| Formula | Space group | Case | Functional | Remark | Result | lab value |
|---|---|---|---|---|---|---|
| zinc-blende GaAs | F-43m | at 3 GPa | PET-OMat-S (machine-learned potential) | - | average volume per atom 23 Å3/atom | GaAs (F-43m) at ambient pressure: volume 22.59 Å³/atom (diffraction) |
| ordered Mg0.5Hg0.5S | P-4m2 | -3% strain applied along the [001] axis | RPBE+SOC | - | calculated minimum direct energy gap 1.343 eV | - |
| stannite-type CZGSe | - | - | DFT (PBEsol) | - | lattice constant a 5.562 Å; unit-cell parameter c 11.10 Å; ρ 5.620 g/cc; ⟨dNN⟩ 2.389 Å | a = 5.606 Å (reported as stannite, Cu/Zn disorder likely, X-ray diffraction), density 5.54 g/cm³ (tetragonal stannite, calculated from X-ray cell) |
| rock-salt strontium sulphide | - | (001) plane strained biaxially by +1.2% | DFT-LDA | - | average volume per atom 26 Å3/atom | unstrained SrS (Fm-3m): volume 27.27 Å³/atom (diffraction) |
| CoNi3Si8 | Pm-3m | - | DFT (PBEsol) | doubtful | DOS within ~0.4 eV of EF 0.170 states/eV per atom; ΔE_mix vs. Fm-3m CoSi2 and Fm-3m NiSi2 -34.00 meV atom⁻¹ | - |
| O3-NaScO2 | - | external pressure of 4 GPa | DFT-LDA | - | calculated VBM–CBM gap 4.0 eV | - |
| WC-type tantalum arsenide | - | - | DFT (PBE) | - | calculated VBM–CBM gap 0.0 eV | - |
| cubic BaF2 | Fm-3m | at 4 GPa | PBE+D3(BJ) | - | average volume per atom 19 Å3/atom | BaF2 (Fm-3m) at ambient pressure: volume 19.86 Å³/atom (diffraction) |
| ordered Ta0.5Nb0.5 | Pm-3m | - | PET-OMat-S (machine-learned potential) | - | average volume per atom 18 Å3/atom | - |
| Sc2AlN3 | I4/mmm | - | DFT (PBEsol) | - | compression modulus 218 GPa | - |
| FeSi-type PdAl | - | - | PET-OMAD-S (machine-learned potential) | - | GH 66.32 GPa; polycrystalline Young's modulus (Hill) 173.5 GPa; C11 247.6 GPa; C12 102.1 GPa; C44 62.33 GPa; νH 0.308 | - |
| TaPt2Al | P4/mmm | - | DFT (PBEsol) | - | softest optical mode frequency at q = 0 (negative if unstable) 84.88 cm^-1 | - |
| B2 ZrRu | Pm-3m | (001) plane strained biaxially by -1.5% | WC | - | average volume per atom 17 Å3/atom | unstrained ZrRu (Pm-3m): volume 17.16 Å³/atom (diffraction) |
| rock-salt BaTe | Fm-3m | +2% biaxial strain in the (110) plane, other dimensions held | WC | doubtful | average electron effective mass 0.37 m0 | - |
| rock-salt CaS | Fm-3m | +2% uniaxial strain along [001] | PBE+D4 | doubtful | average electron effective mass 0.42 m0 | - |
| otavite (cadmium carbonate) | R-3c | - | DFT (PBEsol) | without LO-TO splitting | highest-frequency Γ mode without LO–TO splitting 1389 cm^-1 | highest zone-centre phonon 1393 cm⁻¹ (powder, Raman at ambient conditions) |
| CaMo2As2 | I4/mmm | - | revTPSS | doubtful: it includes the strain energy of another functional's geometry | formation energy from the elements -0.4 eV per atom | - |
| ScAuGe | P63mc | -1.5% biaxial strain in the (0001) plane | AM05 | doubtful | DOS within ~0.2 eV of EF 0.186 states/eV per atom | - |
| Lu | P63/mmc | at 0.5 GPa | DFT (PBE) | - | average volume per atom 29 Å3/atom | Lu (P63/mmc) at ambient pressure: volume 29.69 Å³/atom (diffraction) |
| LiCu2 | P6/mmm | - | PET-OMat-S (machine-learned potential) | - | average volume per atom 13 Å3/atom | - |
| NbMo | Pm-3m | - | DFT (PBEsol) | - | average volume per atom 16 Å3/atom | - |
| Re3Os | Pm-3n | - | WC | - | DOS within ~0.2 eV of EF 0.801 states/eV per atom | - |
| TiMoN | P3m1 | - | RPBE | - | formation energy from the elements -0.7 eV per atom | - |
| 3C-silicon carbide | - | (110) plane strained biaxially by +3% | RPBE | - | average electron effective mass 0.30 m0 | unstrained SiC (zincblende, F-43m): electron mass 0.31 m_e |